Computed values

## Mg2CdZnSe4 [Pm], -2% uniaxial strain along [100]
GGA-PBE results
volume: 26.5 Å³ per atom

## trigonal Y2InN3 [#164]
LDA results
volume: 13.4 Å³ per atom

## trigonal Ta3Nb5N8 [#156]
GGA-PBEsol results
volume: 10.6 Å³ per atom

## aluminum nitride
GGA-PBEsol results
volume: 10.5 Å³ per atom
measured: volume 10.43 Å³/atom (diffraction)

## orthorhombic In3GaSbBi3 [#25], -1% [100] uniaxial strain
vdW-DF-C09 results
volume: 28.7 Å³ per atom

## monoclinic IrPt3Ge2Si2 [#6]
r²SCAN results
volume: 15.5 Å³ per atom

## tetragonal Ba2HfZrO6 [#123]
SevenNet-l3i5 (machine-learned potential) results
volume: 15.1 Å³ per atom

## tetragonal Na3AuBr4 [#139]
GGA-PBE results
volume: 26.7 Å³ per atom

## rhombohedral YSc3GaN5 [#160]
MACE-MPA-0+D3(BJ) (machine-learned potential) results
volume: 11.4 Å³ per atom

## hexagonal B3Bi3N8 [#174]
GGA-PBEsol results
volume: 11.5 Å³ per atom

## hexagonal InGaSe2 [#187]
PET-OMat-S+D3(BJ) (machine-learned potential) results
volume: 26.8 Å³ per atom

## In2CTe [R3m], +0.5% biaxial strain in the (0001) plane
GGA-PBEsol results
volume: 24.6 Å³ per atom

## hexagonal ScC2 [#191]
MACE-MPA-0 (machine-learned potential) results
remark: doubtful: it relaxed to a cell whose proportions differ from the given one's by over 8%
volume: 8.1 Å³ per atom

## cubic BaSrFeBiSe6 [#216], under 1.5 GPa
MACE-MPA-0 (machine-learned potential) results
volume: 27.9 Å³ per atom

## cubic perovskite BaMoO3 [Pm-3m]
PBE+U results
volume: 13.6 Å³ per atom

## hexagonal NbMoN2 [#187]
PET-OMAD-S (machine-learned potential) results
volume: 10.3 Å³ per atom

## IrAgCu2 [Pmm2]
PET-OMat-S (machine-learned potential) results
volume: 14.2 Å³ per atom

## monoclinic InGaScAlO6 [#8], biaxially strained by -0.75% in the (001) plane
GGA-PBE results
volume: 12.1 Å³ per atom

## Ru3Cu2NiAl6 [Cmmm], -2.4% uniaxial strain along [010]
r²SCAN results
volume: 12.8 Å³ per atom

## rhombohedral Sn2Pb3Si3 [#160], biaxially strained by +1% in the (0001) plane
PET-MAD-S 1.6 (machine-learned potential) results
volume: 31.9 Å³ per atom

## Li2TaNbO6 [R3], -1% uniaxial strain along [0001]
PET-OMAD-S (machine-learned potential) results
volume: 10.5 Å³ per atom

## cubic sodium hexafluoroarsenate [#225]
MACE-MPA-0 (machine-learned potential) results
volume: 17.4 Å³ per atom

## monoclinic In5P3As2 [#8]
r²SCAN results
volume: 26.8 Å³ per atom

## monoclinic Sn2STe [#8], -1% [100] uniaxial strain
PW91 results
volume: 29.0 Å³ per atom

## rhombohedral Y2Al3N5 [#166]
GGA-PBEsol results
volume: 10.7 Å³ per atom

## 4H-SiC [P63mc], +2.4% biaxial strain in the (0001) plane
EDIP (force field) results
volume: 10.7 Å³ per atom
measured: unstrained SiC (24-layer polytype, R3m): volume 10.37 Å³/atom (diffraction)

## tetragonal SrCaCd2O4 [#123]
GGA-PBE results
volume: 15.7 Å³ per atom

## tetragonal In3GaTe4 [#97], biaxially strained by +2% in the (001) plane
r²SCAN results
volume: 33.2 Å³ per atom

## hexagonal RhCo4Ag [#174], biaxially strained by +1.5% in the (10-10) plane
RPBE results
volume: 13.4 Å³ per atom

## tetragonal AgAs2 [#139]
MACE-MPA-0 (machine-learned potential) results
volume: 21.7 Å³ per atom

## wurtzite gallium antimonide
LDA results
volume: 27.6 Å³ per atom

## tetragonal dihafnium nitride [#136], biaxially strained by +1.2% in the (001) plane
GGA-PBEsol results
volume: 15.3 Å³ per atom